First-principles data

- orthorhombic NaTaO3 (Pnma): r²SCAN electron DOS effective mass 1.3 m_e, N_c at 300 K 3.6e+19 per cm³, gap to the next-higher conduction band 0.00 eV, hole effective mass m_h* 4.6 m_e, valence band DOS mass 11 m_e, valence-band effective DOS at 300 K 8.9e+20 per cm³
- Rb2VI4Cl2 (C2/m, No. 12): r2SCAN+U+rVV10 electron DOS effective mass 4.8 m_e, N_c at 300 K 2.7e+20 per cm³, E(next same-spin CB) − E(lowest CB) 0.00 eV, hole effective mass m_h* 0.90 m_e, valence band DOS mass 1.3 m_e, valence-band effective DOS at 300 K 3.9e+19 per cm³
- LiOH·H2O (C2/m, No. 12): r2SCAN+rVV10 elastic modulus c46 6.0 GPa
- LiBiGe3Te5 (R3m, No. 160): HSE06 computed minimum vertical gap between the valence and conduction bands 1.23 eV, bandgap calculated with spin–orbit coupling (SOC) 0.28 eV, computed min. direct gap (incl. SOC) 0.40 eV
- MgFe6P4 (P-6m2): r²SCAN net spin moment 0.53 μB per atom
- HfCo4Ir (F-43m, No. 216): r²SCAN (remark: metallic, and in good metals electrons carry most of the heat) ratio of bulk modulus to shear modulus 2.63, P-wave velocity V_P 5.03 km s⁻¹, transverse speed of sound 2.53 km s⁻¹, mean sound speed 2.84 km s⁻¹, Debye temperature 361 K, theoretical minimum κ_L 1.0 W m-1 K-1
- CeSi3N5 (P212121): HSE06 computed bandgap energy 4.28 eV
- TbCdCr2O8 (I-4m2, No. 119): HSE06 (remark: 4f moments left out) largest absolute integrated magnetization in any Cr atomic sphere 0.78 μ_B
- CuV2O6 (C2/c, No. 15): HSE06 largest absolute integrated magnetization in any Cu atomic sphere 0.76 μ_B [experiment: CuV2O6 (triclinic, P-1): ordered moment = 0.7 μB (for Cu, 0 K, powder neutron diffraction with NMR extrapolation)]
- C8H8N2O2 (P-1, No. 2): r2SCAN+rVV10 shifted to the HSE06 gap photon energy at which the direct absorption coefficient reaches 1 μm⁻¹ 3.86 eV, computed absorption onset energy minus bandgap 0.00 eV, photon energy at which the direct absorption coefficient reaches 10 μm⁻¹ 3.91 eV, coefficient of direct absorption for 589 nm light 0.00 per μm, ideal solar cell efficiency for a 0.5 μm thick absorber with direct absorption only 0.1 %
- double half-Heusler Ti2FeNiSb2: r²SCAN valence-band hole effective mass within the ab plane 1.5 m_e, hole eff. mass (c direction) 12 m_e
- GaHf5S8 (C2/m, No. 12): r²SCAN electric field gradient V_zz at Ga -6.31 ×10²¹ V/m², EFG asymmetry parameter η at the Ga site 0.20, unsigned quadrupole coupling constant (QCC) of Ga 26.1 MHz, highest Ga NQR frequency 13.1 MHz
- K4Co(PO4)2 (C2/m, No. 12): r2SCAN+U ΔE_f -2.37 eV per atom
- Sc3AsTe2 (C2/m, No. 12): r²SCAN bare Drude plasma energy 3.13 eV, lowest unscreened intraband plasma energy over electric-field directions 2.51 eV, lowest plasmon frequency 17.19 eV, solar absorptance of an opaque sample 61 %, daylight transmittance of a 10 nm film 54 %, width of the photon-energy range with hyperbolic dispersion 0.23 eV
- C13H17BCl2N2 (Cc, No. 9): r2SCAN+rVV10 average electron effective mass 6.90 m_e
- La3Y3MgS8 (R-3m, No. 166): r²SCAN DOS at the Fermi level 0.27 per eV per atom